zincblende aluminum arsenide(110) surface, 12.1 Å thick film
functional: DFT-r2SCAN
calculated minimum direct band gap: 1.948 eV
measured: bulk AlAs (F-43m): smallest direct gap = 3.02 eV (at room temperature)

lithium hexahydridoplatinate(IV) [Fm-3m], (111) slab, 15.3 Å thick film
functional: TASK
calculated minimum direct band gap: 4.545 eV

In5GaAs2Sb4(100) surface [C2], 13.4 Å thick film
functional: HISS
calculated minimum direct band gap: 0.939 eV

Y5ScN6 [C2/m]
functional: DFT-HSE06
calculated minimum direct band gap: 1.576 eV